Simulation summary

When Hf-site Zr (Zr_Hf) (12-fold site) in Hf₆GeAs₂ (P31m) (site fraction 1/18) is calculated with r²SCAN, the substitution energy is -0.10 eV. When the (110) face of Hf₅Ru₄Zn (P4/mmm) (9.1 Å thick layer) is calculated with PBEsol, the density of states within about 0.2 eV of the Fermi energy is 0.684 states/eV per atom. When Ga-III (I4/mmm) is calculated with PBEsol, the atomic volume is 17.7 A^3/atom. As measured, Ga (Cmcm) has a volume of 18.63 Å³/atom (220 K, diffraction). When SrCd₆Zn₄ (P-6m2) is calculated with PBEsol, the theoretical electronic band gap is 0.00 eV. We ran LDA on the (110) face of Sc₅Ag₄In (P4/mmm) (7.2 Å thick layer) and found that its work function Φ is 3.85 eV. When a (110) thin film of TaAu₂Cu (~8 Å thick, outermost Au replaced by Pd) is calculated with HISS+SOC, the theoretical electronic band gap is 0.00 eV. When Ta₂Ti₃Pt₃ (Cmmm) is calculated with r²SCAN, the Ti–neighbour distance averaged over the 12 closest atoms is 2.847 angstrom. We ran r²SCAN on Se substituting for At in a sheet of At (1 in 32) (remark: doubtful: the cells may differ in a second way, such as a distortion that only some of them made, so their differences needn't come from the stated change) and found that its a-axis length is 4.675 angstrom, its lattice parameter b is 10.31 angstrom, its ⟨d⟩ from the doped site to its 4 NNs is 3.271 angstrom and its change in the in-plane area per atom is 3.197 %. We ran HSE06 on Mn substituting for Mo (14-fold site) in Nb4Mo3Rh (Pmmm) (1 in 12) and found that its density of states within about 0.4 eV of the Fermi energy is 0.452 states/eV per atom. We ran HSE06 on RhBiS (P2₁3) and found that its onset of the high-absorption region (α ≥ 10/μm) is 1.573 eV, its reflectance at 589 nm is 50.45 %, its refractive index at a wavelength of 589 nm is 4.611, its extinction coefficient k at 589 nm is 2.395, its refractive index at a wavelength of 193 nm is 1.385 and its extinction coefficient k at 193 nm is 2.181. We ran r2SCAN+D3(BJ) on a neutral vacancy on the Ga sublattice (V_Ga) (site 4 of 6) in InGa₆As₇ (R3m) (supercell of 42 atoms) (remark: doubtful: the moment doesn't fit the electron count, so bands are partly filled on this k-mesh) and found that its theoretical energy gap between occupied and unoccupied states is 0.000 eV. When a neutral vacancy on the S sublattice (V_S) (site 4 of 6) in W₃MoS₆Te₂ (P3m1) (supercell of 36 atoms) is calculated with PBEsol, the total spin magnetic moment of the cell is 0.000 μ_B and the maximum spin magnetic moment on a single atom is 0.000 μ_B.